{"compound": "C4H12Br4FeP", "space_group": "F-43m", "method": "rVV10", "total magnetic moment per atom [Bohr magnetons per atom]": 0.23}
{"compound": "zinc telluride", "space_group": "P6_422", "system": "-3.6% isotropic strain within the (11-20) plane", "experimental value": "unstrained ZnTe (F-43m): electron mass = 0.13 m_e", "method": "HLE17", "electron effective mass [m_e]": 0.09}
{"compound": "ilmenite cadmium metastannate", "space_group": "R-3", "method": "DFT (PBEsol)", "remark": "doubtful", "harmonic mean of the directional hole effective masses [m_e]": 2.575}
{"compound": "Nb5MnRh4", "space_group": "P4/mmm", "method": "PET-OMat-S (machine-learned potential)", "volume [Å³ per atom]": 15.8}
{"compound": "Cr2ZnN", "space_group": "P6_3/mmc", "method": "MS0", "E_form [eV atom⁻¹]": 0.04}
{"compound": "Zr5Mn4Ru", "space_group": "P4/mmm", "method": "PBEsol+DMFT", "calculated band gap E_g [eV]": 0.00}
{"compound": "MnNi4Au", "space_group": "P-1", "method": "HSE06 hybrid DFT", "remark": "not the ground state", "calculated band gap E_g [eV]": 0.00}
{"compound": "C4H4N6S5", "space_group": "P21/c", "method": "HISS+SOC", "calculated band gap E_g [eV]": 2.20}